Relaxed structures from a DFT study of Nb on Be's site in BeO (P63mc)

They can include metastable forms and reference structures, such as a clean host or a free molecule. Learned potentials proposed many of the starting structures, and made any amorphous part.

A periodic cell (Be51NbO52, charge +3), relaxed in r2SCAN with forces of up to 0.24 eV/Å left:
104
Lattice="6.7271 6.991 0 -2.6908 9.3213 0 4.0363 2.3303 8.741" pbc="T T T"
Be 1.468 4.012 0.041
Be 5.311 6.05 0.04
Be 0.015 6.208 0.004
Be 2.688 6.232 0.006
Be -1.294 8.374 0.038
Be 1.331 8.533 0.004
Be 3.862 8.587 0.038
Be 0.178 10.897 0.041
Be 2.71 10.89 0.008
Be 5.275 11.017 0.038
Be 1.349 13.182 0.009
Be 4.015 13.213 0.008
O 0.002 6.213 1.647
O -1.344 8.541 1.645
O 1.342 8.544 1.647
O 4.031 8.547 1.645
O 5.385 10.886 1.645
O 1.351 3.887 1.653
O 4.03 3.875 1.664
O 2.694 6.218 1.656
O 5.368 6.211 1.653
O 6.727 8.545 1.693
O 0.007 10.87 1.653
O 2.703 10.877 1.654
O 4.029 13.215 1.653
Be 2.698 3.106 2.207
Be 4.012 5.423 2.198
Be 1.347 5.467 2.198
Be 0.02 7.751 2.204
Be 2.666 7.765 2.201
Be 1.376 10.083 2.197
Be 4.034 10.107 2.208
Be 2.696 12.426 2.189
Be 5.381 12.459 2.2
Be 4.036 14.75 2.205
Be 5.268 7.709 2.259
Be -1.238 10.029 2.259
Be 6.725 10.227 2.259
O 1.343 5.442 3.829
O 0 7.767 3.836
O 2.69 7.772 3.832
O 5.377 7.766 3.838
O 8.077 7.762 3.839
O 1.347 10.093 3.828
O 4.041 10.095 3.833
O 6.725 10.106 3.838
O 5.384 12.429 3.831
O 4.041 14.762 3.83
O 2.695 3.109 3.866
O 4.037 5.429 3.864
O 2.686 12.431 3.864
Be 4.04 3.882 4.276
Be 2.669 6.233 4.349
Be 2.692 10.848 4.347
Be 4.06 13.214 4.347
Be 1.33 3.907 4.36
Be 5.406 6.217 4.359
Be 1.341 8.541 4.37
Be 4.026 8.549 4.38
Be 6.728 8.548 4.375
Be 0.009 10.851 4.36
Be 5.368 10.884 4.379
Be 6.726 13.211 4.37
Be 5.388 15.52 4.381
O 2.677 6.235 6.002
O 5.404 6.226 6.004
O 4.039 8.538 6.02
O 9.409 8.523 6.004
O 1.338 8.553 6.021
O 6.732 8.551 6.014
O 2.691 10.851 6.001
O 5.373 10.878 6.02
O 8.052 10.888 6.003
O 4.06 13.209 6.002
O 6.736 13.209 6.021
O 5.379 15.526 6.024
O 4.036 3.884 6.228
Be 2.587 3.05 6.386
Be 4.037 5.556 6.384
Be 2.793 12.368 6.38
Be 8.052 7.742 6.543
Be 2.678 7.799 6.541
Be 5.393 7.792 6.542
Be 1.34 10.086 6.532
Be 4.05 10.077 6.542
Be 6.7 10.098 6.542
Be 5.415 12.425 6.542
Be 8.065 12.444 6.532
Be 4.052 14.757 6.535
Be 6.729 14.759 6.549
O 6.706 5.409 8.215
O 4.041 5.681 8.154
O 8.039 7.722 8.208
O 2.668 7.819 8.204
O 5.403 7.797 8.202
O 9.204 9.977 8.153
O 4.052 10.065 8.199
O 6.69 10.099 8.2
O 2.903 12.307 8.154
O 5.439 12.423 8.207
O 8.109 12.422 8.211
O 6.727 14.76 8.213
O 8.059 17.124 8.213
Nb 4.032 3.881 8.562

A periodic cell (Be51NbO52, charge +1, atomic moments summing to 1.7 μB), relaxed in r2SCAN with forces of up to 0.26 eV/Å left:
104
Lattice="6.7271 6.991 0 -2.6908 9.3213 0 4.0363 2.3303 8.741" pbc="T T T"
Be 1.4 3.992 0.016
Be 5.289 6.112 0.018
Be 0.013 6.21 0
Be 2.69 6.228 0.002
Be -1.276 8.441 0.015
Be 1.334 8.536 0.001
Be 3.91 8.538 0.014
Be 0.133 10.85 0.018
Be 2.73 10.882 0.007
Be 5.338 11.004 0.015
Be 1.33 13.167 0.009
Be 4.013 13.237 0.007
O 0.002 6.213 1.649
O -1.343 8.544 1.646
O 1.341 8.545 1.649
O 4.034 8.546 1.646
O 5.387 10.885 1.646
O 1.35 3.886 1.652
O 4.031 3.874 1.661
O 2.696 6.217 1.656
O 5.369 6.212 1.653
O 0.006 10.869 1.653
O 2.704 10.879 1.655
O 4.028 13.215 1.654
O 6.727 8.546 1.841
Be 2.693 3.103 2.198
Be 1.345 5.448 2.189
Be 4.025 5.428 2.199
Be 0.007 7.763 2.193
Be 2.683 7.769 2.191
Be 5.355 7.757 2.238
Be -1.322 10.081 2.24
Be 1.359 10.091 2.189
Be 4.043 10.101 2.19
Be 6.727 10.128 2.239
Be 2.69 12.43 2.194
Be 5.383 12.442 2.19
Be 4.035 14.762 2.188
O 1.345 5.443 3.825
O 0.001 7.766 3.835
O 2.688 7.774 3.83
O 1.349 10.094 3.824
O 4.043 10.096 3.829
O 5.384 12.432 3.828
O 4.04 14.763 3.825
O 2.694 3.107 3.858
O 4.034 5.426 3.859
O 5.366 7.761 3.859
O 8.084 7.754 3.861
O 6.724 10.116 3.861
O 2.685 12.432 3.857
Be 2.694 10.857 4.35
Be 4.052 13.214 4.349
Be 1.334 3.901 4.362
Be 4.035 3.881 4.371
Be 2.677 6.228 4.351
Be 5.395 6.216 4.362
Be 1.341 8.545 4.366
Be 4.031 8.545 4.376
Be 6.728 8.547 4.371
Be 0.006 10.856 4.362
Be 5.375 10.884 4.375
Be 6.729 13.208 4.366
Be 5.385 15.525 4.379
O 2.674 6.242 5.99
O 5.409 6.229 5.997
O 4.037 8.537 6.021
O 9.407 8.515 5.997
O 1.336 8.555 6.018
O 6.733 8.553 6.02
O 2.694 10.845 5.99
O 5.369 10.88 6.021
O 8.047 10.892 5.997
O 4.069 13.209 5.989
O 6.741 13.211 6.017
O 5.378 15.519 6.026
O 4.035 3.883 6.153
Be 4.038 5.573 6.475
Be 8.055 7.739 6.549
Be 2.675 7.798 6.549
Be 5.395 7.787 6.549
Be 9.299 10.031 6.475
Be 1.339 10.1 6.541
Be 4.045 10.077 6.549
Be 6.703 10.102 6.548
Be 2.808 12.361 6.471
Be 5.415 12.43 6.548
Be 8.078 12.438 6.54
Be 4.039 14.748 6.544
Be 6.729 14.759 6.554
O 4.037 5.793 8.116
O 9.103 9.919 8.114
O 3.006 12.248 8.112
O 6.697 5.399 8.212
O 8.027 7.692 8.208
O 2.65 7.844 8.205
O 5.414 7.814 8.204
O 4.061 10.048 8.2
O 6.669 10.101 8.201
O 5.468 12.426 8.206
O 8.122 12.42 8.208
O 6.728 14.76 8.212
O 8.055 17.138 8.21
Nb 4.041 3.883 8.506

A periodic cell (Be51NbO52, charge -1), relaxed in r2SCAN with forces of up to 0.27 eV/Å left:
104
Lattice="6.7271 6.991 0 -2.6908 9.3213 0 4.0363 2.3303 8.741" pbc="T T T"
Be 1.379 3.984 0.029
Be 5.29 6.141 0.028
Be -1.278 8.47 0.028
Be 3.935 8.525 0.027
Be 0.11 10.833 0.029
Be 2.745 10.876 0.005
Be 5.362 10.993 0.032
Be 1.319 13.159 0.004
Be 4.009 13.254 0.005
O 1.357 3.899 1.663
O 4.032 3.872 1.655
O 0.003 6.209 1.657
O 2.696 6.225 1.654
O 5.369 6.204 1.662
O -1.34 8.529 1.664
O 1.336 8.545 1.657
O 4.02 8.551 1.664
O 0.018 10.867 1.662
O 2.705 10.876 1.655
O 5.376 10.896 1.667
O 4.03 13.217 1.655
O 6.727 8.549 1.808
Be 2.684 3.097 2.189
Be 1.35 5.444 2.193
Be 4.029 5.435 2.192
Be 0.001 7.764 2.199
Be 2.686 7.772 2.196
Be 5.393 7.779 2.189
Be -1.36 10.102 2.189
Be 1.354 10.095 2.193
Be 4.047 10.099 2.195
Be 6.728 10.088 2.191
Be 2.694 12.427 2.186
Be 5.383 12.439 2.197
Be 4.032 14.768 2.191
O 2.679 3.098 3.821
O 1.347 5.445 3.829
O 4.032 5.441 3.822
O 0.003 7.765 3.844
O 2.686 7.776 3.837
O 1.351 10.094 3.828
O 4.044 10.095 3.836
O 2.702 12.422 3.817
O 5.389 12.435 3.836
O 4.037 14.76 3.828
O 5.367 7.763 3.853
O 8.081 7.751 3.853
O 6.722 10.116 3.854
Be 1.341 3.889 4.366
Be 4.033 3.877 4.357
Be 2.69 6.219 4.368
Be 5.381 6.215 4.368
Be 1.343 8.55 4.38
Be 4.037 8.541 4.378
Be 6.728 8.546 4.359
Be -0.002 10.866 4.366
Be 2.694 10.869 4.364
Be 5.382 10.88 4.378
Be 4.041 13.209 4.363
Be 6.735 13.205 4.381
Be 5.379 15.531 4.381
O 4.038 3.87 5.928
O 2.674 6.242 5.991
O 5.407 6.229 5.994
O 4.037 8.537 6.024
O 9.406 8.513 5.991
O 1.336 8.556 6.023
O 6.733 8.553 6.019
O 2.695 10.841 5.988
O 5.37 10.879 6.024
O 8.044 10.892 5.991
O 4.071 13.208 5.986
O 6.744 13.208 6.024
O 5.376 15.518 6.026
Be 9.361 10.069 6.548
Be 2.746 12.397 6.546
Be 4.038 5.496 6.562
Be 8.064 7.75 6.555
Be 2.679 7.783 6.561
Be 5.394 7.772 6.557
Be 1.338 10.132 6.554
Be 4.034 10.087 6.562
Be 6.718 10.105 6.557
Be 5.402 12.432 6.559
Be 8.109 12.419 6.557
Be 4.01 14.733 6.557
Be 6.727 14.759 6.556
O 9.007 9.864 8.139
O 3.099 12.193 8.136
O 6.696 5.393 8.219
O 4.038 5.913 8.15
O 8.023 7.67 8.212
O 5.437 7.83 8.209
O 2.631 7.86 8.213
O 4.061 10.022 8.211
O 6.646 10.116 8.209
O 5.492 12.434 8.212
O 8.127 12.423 8.218
O 6.728 14.759 8.214
O 8.052 17.141 8.216
Nb 4.033 3.884 8.291
Be 4.051 8.524 8.739
Be 6.738 8.57 8.736
Be 5.355 10.872 8.739

A periodic cell (Be51NbO52, charge -3), relaxed in r2SCAN with forces of up to 0.29 eV/Å left:
104
Lattice="6.7271 6.991 0 -2.6908 9.3213 0 4.0363 2.3303 8.741" pbc="T T T"
Be 1.372 3.989 0.029
Be 5.299 6.143 0.028
Be 3.93 8.526 0.049
Be 0.105 10.824 0.034
Be -1.28 8.465 0.053
Be 5.361 10.99 0.052
O 4.04 3.875 1.634
O 2.685 6.246 1.619
O 2.7 10.855 1.627
O 4.051 13.216 1.628
O 1.359 3.917 1.672
O 0.006 6.206 1.657
O 5.395 6.197 1.673
O -1.339 8.504 1.712
O 1.325 8.544 1.658
O 4.002 8.562 1.71
O 0.029 10.858 1.677
O 5.357 10.902 1.712
O 6.734 8.549 1.964
Be 2.657 3.081 2.133
Be 4.03 5.475 2.123
Be 2.73 12.405 2.11
Be 1.356 5.449 2.192
Be 0.001 7.755 2.221
Be 2.674 7.781 2.206
Be 5.386 7.775 2.22
Be -1.349 10.087 2.227
Be 1.354 10.094 2.197
Be 4.038 10.101 2.215
Be 6.727 10.101 2.224
Be 5.387 12.44 2.209
Be 4.033 14.754 2.206
O 2.626 3.064 3.711
O 4.02 5.505 3.699
O 2.76 12.388 3.688
O 1.357 5.449 3.821
O 2.671 7.789 3.84
O 1.357 10.1 3.825
O 4.047 10.097 3.849
O 5.404 12.441 3.842
O 4.027 14.747 3.836
O 8.091 7.724 3.883
O 0.009 7.758 3.862
O 5.346 7.76 3.877
O 6.718 10.135 3.88
Be 4.035 3.878 4.005
Be 1.359 3.884 4.375
Be 2.701 6.219 4.37
Be 5.357 6.203 4.376
Be 4.026 8.546 4.395
Be 6.726 8.542 4.351
Be 1.341 8.564 4.412
Be -0.003 10.878 4.377
Be 2.696 10.89 4.371
Be 5.384 10.887 4.397
Be 4.028 13.193 4.373
Be 6.751 13.198 4.413
Be 5.37 15.513 4.418
O 4.051 3.881 5.452
O 5.387 6.226 5.979
O 2.689 6.252 5.968
O 4.03 8.549 6.029
O 6.728 8.547 6.013
O 9.396 8.527 5.976
O 1.334 8.571 6.037
O 2.703 10.86 5.972
O 5.375 10.877 6.03
O 8.061 10.876 5.975
O 4.068 13.186 5.972
O 6.759 13.197 6.037
O 5.364 15.504 6.044
Be 2.952 3.26 6.502
Be 4.043 5.138 6.51
Be 5.376 7.742 6.536
Be 2.681 7.762 6.547
Be 8.081 7.763 6.535
Be 6.758 10.107 6.54
Be 5.383 12.438 6.545
Be 2.434 12.573 6.521
Be 6.729 14.755 6.548
Be 4.011 10.12 6.554
Be 1.338 10.252 6.578
Be 8.222 12.356 6.583
Be 3.911 14.671 6.578
O 6.707 5.397 8.241
O 8.026 7.677 8.201
O 5.435 7.83 8.191
O 2.638 7.85 8.206
O 4.057 10.02 8.212
O 6.643 10.125 8.198
O 5.482 12.432 8.203
O 8.118 12.427 8.244
O 6.732 14.756 8.213
O 8.055 17.124 8.236
O 4.033 5.905 8.297
O 9.002 9.87 8.3
O 3.084 12.187 8.294
Nb 4.034 3.88 8.376
Be 4.051 8.517 8.725
Be 6.736 8.58 8.706
Be 5.347 10.875 8.727
Be 6.777 13.193 8.722
Be 5.356 15.493 8.717
Be 8.059 15.582 8.722

A periodic cell (Be51NbO52, charge -3, atomic moments summing to 1.5 μB), relaxed in r2SCAN with forces of up to 0.30 eV/Å left:
104
Lattice="6.7271 6.991 0 -2.6908 9.3213 0 4.0363 2.3303 8.741" pbc="T T T"
Be 5.324 6.122 0.007
Be -1.328 8.468 0.006
Be 3.987 8.496 0.032
Be 1.415 4.02 0.059
Be 5.313 11.068 0.121
O 4.045 3.868 1.639
O 2.701 6.243 1.629
O 1.33 8.541 1.648
O 0.003 10.851 1.646
O 2.687 10.852 1.622
O 4.036 13.222 1.626
O 1.399 3.934 1.715
O 0.002 6.206 1.652
O 5.391 6.206 1.66
O -1.351 8.523 1.672
O 4.027 8.544 1.685
O 5.322 10.923 1.763
O 6.748 8.577 1.922
Be 4.037 5.455 2.145
Be 2.721 12.4 2.119
Be 2.672 3.079 2.152
Be 1.36 5.46 2.205
Be -0.008 7.762 2.192
Be 2.685 7.778 2.188
Be 5.401 7.784 2.213
Be -1.352 10.097 2.219
Be 1.342 10.095 2.172
Be 4.021 10.096 2.216
Be 6.735 10.135 2.234
Be 5.375 12.457 2.225
Be 4.033 14.761 2.189
O 2.642 3.063 3.739
O 4.029 5.454 3.743
O 2.757 12.384 3.704
O 1.344 5.459 3.829
O -0.001 7.773 3.827
O 2.679 7.785 3.819
O 1.348 10.097 3.813
O 5.382 12.446 3.841
O 4.03 14.751 3.821
O 8.085 7.738 3.873
O 5.357 7.766 3.866
O 4.032 10.087 3.853
O 6.715 10.141 3.882
Be 4.046 3.83 4.097
Be 1.349 3.904 4.377
Be 2.682 6.222 4.361
Be 5.37 6.212 4.357
Be 1.334 8.548 4.376
Be 4.026 8.543 4.394
Be 6.73 8.556 4.364
Be -0.001 10.871 4.378
Be 2.687 10.879 4.384
Be 5.373 10.892 4.395
Be 4.026 13.197 4.37
Be 6.727 13.213 4.436
Be 5.372 15.522 4.402
O 4.075 3.724 5.561
O 2.727 6.264 5.934
O 5.395 6.229 5.958
O 1.327 8.539 6.003
O 4.036 8.542 6.026
O 6.732 8.561 6.013
O 2.688 10.824 5.992
O 5.363 10.882 6.025
O 8.069 10.861 5.973
O 4.023 13.204 5.984
O 6.619 13.266 5.988
O 5.351 15.542 6.026
O 6.728 17.825 5.988
Be 4.1 5.139 6.375
Be 2.77 3.185 6.528
Be 2.679 7.745 6.543
Be 5.384 7.753 6.544
Be 1.342 10.117 6.533
Be 6.743 10.135 6.545
Be 5.388 12.457 6.532
Be 6.703 14.724 6.53
Be 8.075 7.765 6.553
Be 4.013 10.105 6.562
Be 2.6 12.588 6.594
Be 3.951 14.724 6.572
Be 8.753 12.114 6.799
O 6.723 5.414 8.23
O 8.03 7.652 8.214
O 2.597 7.885 8.194
O 5.475 7.866 8.185
O 9.036 9.798 8.182
O 4.049 10.022 8.217
O 6.659 10.144 8.204
O 2.947 12.185 8.196
O 5.427 12.427 8.198
O 6.721 14.743 8.205
O 8.039 17.091 8.2
O 8.125 12.435 8.278
Nb 3.925 4.128 8.391
O 4.025 6.074 8.501
Be 4.051 8.5 8.714
Be 6.765 8.593 8.704
Be 5.342 10.877 8.717
Be 4.04 13.152 8.731
Be 6.749 13.178 8.689
Be 5.365 15.476 8.723
Be 8.028 15.579 8.713

A periodic cell (Be51NbO52, charge -2, atomic moments summing to 2 μB), relaxed in r2SCAN with forces of up to 0.14 eV/Å left:
104
Lattice="6.7271 6.991 0 -2.6908 9.3213 0 4.0363 2.3303 8.741" pbc="T T T"
Be 1.354 3.876 0.011
Be 5.441 6.277 0.006
Be -1.427 8.577 0.009
Be 3.904 8.56 0
Be 2.737 10.888 0.004
Be 5.352 10.982 0.019
Be 4.005 13.22 0.003
O 1.359 3.896 1.679
O 4.038 3.878 1.664
O 0.003 6.199 1.658
O 2.701 6.225 1.66
O 5.365 6.208 1.683
O -1.336 8.518 1.683
O 1.331 8.544 1.657
O 4.013 8.554 1.657
O 0.021 10.872 1.664
O 2.705 10.88 1.666
O 5.371 10.892 1.669
O 4.026 13.211 1.668
O 6.699 8.555 1.877
Be 2.687 3.099 2.186
Be 1.353 5.44 2.178
Be 4.036 5.434 2.188
Be -0.005 7.757 2.179
Be 2.683 7.771 2.184
Be 5.379 7.767 2.21
Be -1.374 10.097 2.168
Be 1.346 10.093 2.178
Be 4.046 10.096 2.191
Be 6.725 10.093 2.189
Be 2.69 12.431 2.193
Be 5.382 12.434 2.187
Be 4.031 14.774 2.186
O 2.688 3.101 3.839
O 1.347 5.447 3.825
O 4.032 5.426 3.845
O 0.003 7.758 3.836
O 2.689 7.768 3.834
O 1.349 10.086 3.82
O 4.044 10.088 3.836
O 2.695 12.421 3.837
O 5.388 12.429 3.83
O 4.037 14.763 3.831
O 5.356 7.755 3.877
O 8.083 7.753 3.855
O 6.719 10.123 3.868
Be 1.334 3.894 4.363
Be 4.034 3.872 4.399
Be 2.69 6.212 4.372
Be 5.38 6.208 4.386
Be 1.343 8.537 4.369
Be 4.033 8.535 4.392
Be 6.727 8.546 4.36
Be -0.004 10.859 4.36
Be 2.692 10.853 4.354
Be 5.377 10.878 4.385
Be 4.05 13.214 4.354
Be 6.732 13.205 4.373
Be 5.385 15.535 4.374
O 4.041 3.847 6.017
O 2.669 6.224 5.993
O 5.41 6.219 6.008
O 1.339 8.532 5.999
O 4.037 8.524 6.034
O 9.406 8.51 5.981
O 6.733 8.554 6.022
O 2.697 10.812 5.965
O 5.36 10.879 6.028
O 8.034 10.899 5.979
O 4.085 13.22 5.958
O 6.736 13.208 6.013
O 5.391 15.531 6.014
Be 9.331 10.039 6.531
Be 2.796 12.339 6.51
Be 4.04 5.508 6.617
Be 2.678 7.77 6.576
Be 5.4 7.764 6.587
Be 8.071 7.756 6.579
Be 1.336 10.101 6.555
Be 4.026 10.072 6.593
Be 6.704 10.106 6.568
Be 5.398 12.436 6.576
Be 8.087 12.429 6.556
Be 4.039 14.748 6.556
Be 6.729 14.759 6.558
O 3.221 12.188 8.027
O 3.994 5.969 8.133
O 8.955 9.959 8.081
O 6.795 5.455 8.187
O 8.063 7.718 8.213
O 5.455 7.818 8.219
O 2.617 7.857 8.214
O 4.036 10.007 8.218
O 6.608 10.125 8.212
O 5.512 12.449 8.219
O 8.097 12.448 8.208
O 6.731 14.751 8.211
O 8.037 17.011 8.168
Nb 4.12 3.807 8.393
Be 4.049 8.515 8.731
Be 6.754 8.566 8.729
Be 5.311 10.88 8.728
Be 4.11 13.226 8.735
Be 5.396 15.544 8.737

A periodic cell (Be51NbO52, atomic moments summing to 0.8 μB), relaxed in r2SCAN with forces of up to 0.34 eV/Å left:
104
Lattice="6.7271 6.991 0 -2.6908 9.3213 0 4.0363 2.3303 8.741" pbc="T T T"
Be 1.392 3.99 0.019
Be 5.287 6.12 0.019
Be 2.694 6.233 -0.001
Be -1.274 8.481 0.021
Be 3.915 8.533 0.015
Be 0.128 10.844 0.021
Be 2.744 10.882 0.009
Be 5.374 10.989 0.023
Be 1.327 13.163 0.008
Be 4.017 13.245 0.009
O 4.028 8.546 1.649
O 1.356 3.89 1.657
O 4.033 3.873 1.661
O 0.004 6.211 1.653
O 2.697 6.221 1.656
O 5.366 6.209 1.654
O -1.338 8.536 1.655
O 1.34 8.546 1.653
O 0.013 10.871 1.658
O 2.708 10.879 1.657
O 5.384 10.893 1.656
O 4.03 13.217 1.657
O 6.726 8.545 1.84
Be 2.69 3.101 2.196
Be 1.348 5.444 2.189
Be 4.028 5.43 2.2
Be 0.005 7.764 2.195
Be 2.686 7.771 2.193
Be 5.378 7.769 2.222
Be -1.35 10.092 2.209
Be 1.356 10.094 2.188
Be 4.049 10.1 2.19
Be 6.723 10.098 2.209
Be 2.692 12.431 2.195
Be 5.384 12.44 2.193
Be 4.035 14.768 2.187
O 2.69 3.104 3.847
O 1.346 5.445 3.826
O 4.033 5.429 3.847
O 0.003 7.765 3.839
O 2.688 7.774 3.834
O 1.352 10.093 3.825
O 4.043 10.095 3.832
O 2.69 12.429 3.845
O 5.385 12.434 3.833
O 4.038 14.763 3.826
O 5.363 7.76 3.862
O 8.084 7.751 3.857
O 6.722 10.118 3.858
Be 1.332 3.897 4.356
Be 4.034 3.88 4.39
Be 2.683 6.223 4.359
Be 5.388 6.214 4.368
Be 1.343 8.546 4.372
Be 4.033 8.543 4.379
Be 6.729 8.547 4.36
Be 0.001 10.855 4.356
Be 2.694 10.863 4.356
Be 5.378 10.882 4.375
Be 4.045 13.213 4.357
Be 6.731 13.208 4.372
Be 5.383 15.528 4.376
O 2.672 6.242 5.993
O 5.408 6.226 5.998
O 4.037 8.537 6.025
O 9.405 8.509 5.986
O 1.337 8.555 6.021
O 6.734 8.553 6.018
O 2.693 10.841 5.991
O 5.366 10.881 6.023
O 8.038 10.892 5.987
O 4.066 13.21 5.989
O 6.742 13.21 6.02
O 5.379 15.518 6.024
O 4.03 3.88 6.061
Be 4.027 5.553 6.526
Be 9.302 10.033 6.473
Be 1.338 10.112 6.549
Be 2.787 12.359 6.519
Be 8.089 12.431 6.548
Be 4.034 14.745 6.548
Be 8.056 7.74 6.55
Be 2.677 7.793 6.559
Be 5.396 7.779 6.554
Be 4.039 10.08 6.559
Be 6.702 10.103 6.55
Be 5.408 12.433 6.555
Be 6.73 14.759 6.556
O 4.06 5.852 8.128
O 9.047 9.887 8.098
O 3.065 12.242 8.121
O 6.706 5.4 8.214
O 8.025 7.68 8.21
O 5.427 7.827 8.207
O 2.643 7.85 8.21
O 4.059 10.04 8.207
O 6.654 10.108 8.205
O 5.49 12.433 8.21
O 8.132 12.418 8.211
O 6.733 14.762 8.213
O 8.054 17.145 8.212
Nb 3.985 3.851 8.405
Be 4.05 8.537 8.74
Be 5.362 10.872 8.74

A periodic cell (Be51NbO52, atomic moments summing to 2.3 μB), relaxed in r2SCAN with forces of up to 0.18 eV/Å left:
104
Lattice="6.7271 6.991 0 -2.6908 9.3213 0 4.0363 2.3303 8.741" pbc="T T T"
Be 1.409 3.981 0.006
Be 5.297 6.107 0.01
Be -1.319 8.512 0
Be 3.898 8.503 0.001
Be 0.085 10.858 0.004
Be 2.745 10.869 0.005
Be 5.394 11.005 0.002
Be 1.336 13.148 0.007
Be 4.018 13.233 0.003
O 0.006 6.215 1.649
O 4.033 8.543 1.642
O 5.396 10.89 1.647
O 1.361 3.893 1.661
O 4.037 3.866 1.666
O 2.703 6.219 1.658
O 5.367 6.201 1.661
O -1.343 8.545 1.652
O 1.34 8.546 1.652
O 0.01 10.871 1.659
O 2.712 10.875 1.656
O 4.032 13.212 1.657
O 6.718 8.553 1.882
Be 2.693 3.099 2.196
Be 1.351 5.448 2.184
Be 4.031 5.422 2.198
Be 0.001 7.768 2.186
Be 2.686 7.769 2.188
Be 5.37 7.756 2.234
Be -1.34 10.092 2.221
Be 1.355 10.094 2.182
Be 4.053 10.098 2.183
Be 6.736 10.118 2.232
Be 2.694 12.427 2.195
Be 5.388 12.442 2.187
Be 4.038 14.766 2.182
O 1.349 5.447 3.827
O 0.004 7.764 3.834
O 2.691 7.774 3.83
O 1.354 10.093 3.822
O 4.046 10.095 3.829
O 5.386 12.433 3.83
O 4.043 14.762 3.823
O 2.694 3.106 3.859
O 4.035 5.423 3.859
O 5.362 7.759 3.868
O 8.087 7.751 3.861
O 6.724 10.124 3.868
O 2.685 12.431 3.857
Be 1.334 3.901 4.363
Be 4.03 3.879 4.396
Be 2.685 6.226 4.357
Be 5.396 6.215 4.365
Be 1.344 8.544 4.364
Be 4.034 8.544 4.38
Be 6.731 8.548 4.365
Be 0.005 10.852 4.358
Be 2.695 10.861 4.355
Be 5.376 10.885 4.378
Be 4.05 13.215 4.354
Be 6.733 13.208 4.368
Be 5.388 15.526 4.376
O 2.679 6.245 5.991
O 5.424 6.234 5.989
O 1.341 8.549 6.01
O 4.04 8.543 6.025
O 6.74 8.555 6.021
O 2.69 10.848 5.989
O 5.362 10.884 6.022
O 8.038 10.894 5.99
O 4.069 13.213 5.983
O 6.746 13.205 6.019
O 5.388 15.514 6.019
O 6.719 17.822 5.982
O 4.02 3.887 6.142
Be 4.056 5.585 6.511
Be 9.273 10.006 6.492
Be 1.338 10.096 6.544
Be 2.799 12.373 6.511
Be 8.092 12.432 6.543
Be 4.047 14.749 6.55
Be 8.061 7.731 6.559
Be 2.68 7.798 6.554
Be 5.403 7.789 6.561
Be 4.034 10.087 6.564
Be 6.695 10.105 6.553
Be 5.409 12.434 6.559
Be 6.735 14.754 6.554
O 4.093 5.883 8.096
O 8.99 9.825 8.081
O 3.02 12.276 8.1
O 6.726 5.409 8.204
O 8.023 7.65 8.212
O 5.435 7.844 8.208
O 2.65 7.851 8.204
O 4.038 10.059 8.206
O 6.628 10.113 8.202
O 5.476 12.436 8.211
O 8.153 12.402 8.209
O 6.742 14.742 8.21
O 8.049 17.1 8.194
Nb 3.923 3.891 8.5
Be 4.053 8.551 8.735
Be 6.74 8.56 8.737
Be 5.343 10.878 8.739

A periodic cell (Be51NbO52, charge +2, atomic moments summing to 0.9 μB), relaxed in r2SCAN with forces of up to 0.41 eV/Å left:
104
Lattice="6.7271 6.991 0 -2.6908 9.3213 0 4.0363 2.3303 8.741" pbc="T T T"
Be 1.43 3.985 0.029
Be 5.293 6.059 0.038
Be 0.014 6.213 0.002
Be 2.681 6.225 0.004
Be -1.283 8.431 0.027
Be 1.325 8.54 0.002
Be 3.866 8.566 0.033
Be 0.142 10.88 0.031
Be 2.721 10.89 0.009
Be 5.329 10.998 0.026
Be 1.341 13.173 0.008
Be 4.023 13.221 0.009
O 0.004 6.216 1.646
O -1.341 8.544 1.644
O 1.343 8.546 1.647
O 4.027 8.547 1.648
O 5.389 10.886 1.645
O 1.353 3.888 1.656
O 4.034 3.875 1.663
O 2.694 6.216 1.654
O 5.368 6.208 1.656
O 0.011 10.873 1.657
O 2.705 10.879 1.654
O 4.033 13.216 1.653
O 6.726 8.543 1.764
Be 2.696 3.105 2.199
Be 4.016 5.425 2.2
Be 1.344 5.456 2.195
Be 0.015 7.76 2.199
Be 2.672 7.764 2.2
Be -1.296 10.064 2.236
Be 1.366 10.088 2.194
Be 4.04 10.106 2.199
Be 6.725 10.156 2.235
Be 2.696 12.429 2.189
Be 5.388 12.449 2.193
Be 4.04 14.756 2.197
Be 5.318 7.737 2.251
O 1.344 5.442 3.83
O 0.002 7.769 3.836
O 2.692 7.772 3.834
O 5.375 7.766 3.846
O 8.078 7.76 3.844
O 1.35 10.095 3.829
O 4.043 10.097 3.831
O 6.724 10.107 3.844
O 5.387 12.43 3.829
O 4.041 14.763 3.826
O 2.697 3.109 3.866
O 4.037 5.429 3.863
O 2.688 12.433 3.86
Be 4.041 3.883 4.309
Be 2.695 10.855 4.35
Be 4.06 13.215 4.347
Be 1.327 3.903 4.353
Be 2.674 6.23 4.354
Be 5.402 6.218 4.362
Be 1.344 8.543 4.368
Be 4.03 8.548 4.378
Be 6.73 8.548 4.375
Be 0.006 10.85 4.353
Be 5.374 10.884 4.375
Be 6.729 13.212 4.367
Be 5.388 15.525 4.375
O 2.682 6.236 6.001
O 5.41 6.229 5.999
O 4.041 8.541 6.021
O 9.407 8.517 5.998
O 1.34 8.555 6.022
O 6.732 8.552 6.019
O 2.693 10.854 5.999
O 5.373 10.881 6.02
O 8.044 10.891 5.998
O 4.067 13.213 5.992
O 6.741 13.209 6.021
O 5.382 15.526 6.021
O 4.03 3.879 6.204
Be 9.294 10.031 6.398
Be 2.814 12.365 6.444
Be 4.045 5.574 6.452
Be 8.05 7.739 6.546
Be 2.68 7.799 6.544
Be 5.395 7.789 6.55
Be 1.341 10.094 6.535
Be 4.048 10.081 6.545
Be 6.696 10.098 6.547
Be 5.414 12.43 6.546
Be 8.074 12.443 6.535
Be 4.052 14.757 6.541
Be 6.73 14.76 6.548
O 4.065 5.707 8.137
O 9.129 9.935 8.148
O 2.942 12.317 8.136
O 6.718 5.411 8.213
O 8.031 7.704 8.208
O 2.666 7.823 8.203
O 5.403 7.799 8.207
O 4.049 10.066 8.199
O 6.669 10.101 8.205
O 5.452 12.431 8.209
O 8.123 12.414 8.21
O 6.735 14.762 8.21
O 8.057 17.144 8.212
Nb 3.979 3.842 8.519
